Calculations on BaTiN2 in P4/nmm with PET-OMAD-S (machine-learned potential) yield a volume of 15.6 Å³ per atom. With PET-MAD-S 1.6 (machine-learned potential), we obtain for AlInAu2Se4 in I-4, tetragonal an energy of formation of -0.46 eV per atom. With PBEsol, we obtain for In2Pt3W in P4/mmm, tetragonal (remark: without LO-TO splitting) a top optical phonon of 158 cm⁻¹. With r²SCAN, we obtain for Al3Cu2Ru in P4/mmm, tetragonal a resistivity times mean free path, ρλ (along c) of 23.20 10⁻¹⁶ Ω m². With HSE06, we obtain for YEu4Ba in P4/mmm, tetragonal (remark: doubtful: it relaxed to a cell whose proportions differ from the given one's by over 8%) a density of states within about 0.2 eV of the Fermi level of 0.994 states/eV per atom, a spin polarisation near the Fermi level of 14.74 % and a largest spin moment on one atom of 7.237 μB. With rSCAN, we obtain for MgScZnPt in P4mm a volume of 17.4 Å³ per atom. Calculations on open-framework Si (Si24) (ε_biax = -1% in the (010) plane) with SCAN+rVV10 yield an energy relative to the unstrained cell of 2.667 meV/atom and a mean in-plane stress, positive in tension of -1.959 GPa. Calculations on SnPtS3Se in Cm (+2% uniaxial strain along [001]) with DD-PBE0 yield a calculated smallest direct gap of 1.626 eV. Calculations on AlKSeTe in I212121, orthorhombic (uniaxial [010] strain of +2.4%) with r2SCAN+SOC yield a volume of 32.9 Å³ per atom. With PBEsol, we obtain for Li3Lu2ScSe6 in P-31m a hole mass (harmonic mean over directions) of 0.356 m_e, a shear modulus (Hill average) of 31.72 GPa, a Young's modulus (Hill average) of 77.32 GPa, an elastic constant C11 of 107.6 GPa and an elastic constant C12 of 31.79 GPa. Calculations on BiAlZn2O6 in R3, rhombohedral with PBEsol yield a volume of 10.8 Å³ per atom. With PBEsol, we obtain for GaPt5 in Cmmm, orthorhombic a density of states within about 0.2 eV of the Fermi level of 0.862 states/eV per atom, a shear modulus (Hill average) of 70.91 GPa, a Young's modulus (Hill average) of 195.1 GPa, a Poisson's ratio (Hill average) of 0.375, a longitudinal speed of sound in a polycrystal of 4.270 km/s and a transverse speed of sound in a polycrystal of 1.907 km/s. Calculations on TiTaGe in I4/mmm with HSE06 yield a lowest optical phonon at the zone centre (negative if imaginary) of 124.0 cm⁻¹. With PET-OMat-S (machine-learned potential), we obtain for SnAuLa in P63mc, hexagonal (ε_biax = -2% in the (0001) plane) (remark: without LO-TO splitting) a top optical phonon of 158 cm⁻¹. With PET-OMAD-S (machine-learned potential), we obtain for Ge5S4Te in C2/m, monoclinic a lowest optical phonon at the zone centre (negative if imaginary) of -92.65 cm⁻¹. With PBEsol, we obtain for Nb2HfN in P4/nmm, tetragonal ((001) in-plane biaxial strain of +3%, no out-of-plane cell relaxation) an energy relative to the unstrained cell of 35.52 meV/atom and a mean in-plane stress, positive in tension of 11.97 GPa. With PBEsol, we obtain for In3Al3Co4Mn2 in I4/mmm, tetragonal (remark: doubtful: two programs disagree under PBEsol) a volume of 13.5 Å³ per atom. With PBEsol, we obtain for WCo2Ni in P4/mmm a bulk modulus of 297 GPa. With PET-OMAD-S (machine-learned potential), we obtain for Sc5YN6 in Pmmm an energy of formation of -2.03 eV per atom. Calculations on Ti2SiAsTe2 in P-4m2, tetragonal with LDA yield a density of states within about 0.2 eV of the Fermi level of 0.373 states/eV per atom. With r²SCAN, we obtain for Ag10InSn in C2/m (+3% biaxial strain in the (001) plane, other dimensions held) (remark: without LO-TO splitting) a top optical phonon of 135 cm⁻¹. Experimentally, unstrained PdMn (Pm-3m) has a volume of 15.63 Å³/atom (diffraction). Calculations on CsCl-type PdMn (ε_biax = -2.4% in the (001) plane) with TM (remark: not the ground state) yield a volume of 14.7 Å³ per atom. With PBEsol, we obtain for Li2SrGeS2Se2 in C2, monoclinic a static permittivity of 10.5. With PBEsol, we obtain for Pt10RhIr in I4/mmm, tetragonal (ε_biax = +3% in the (001) plane) a density of states within about 0.4 eV of the Fermi level of 1.488 states/eV per atom, an energy relative to the unstrained cell of 23.59 meV/atom and a mean in-plane stress, positive in tension of 7.552 GPa.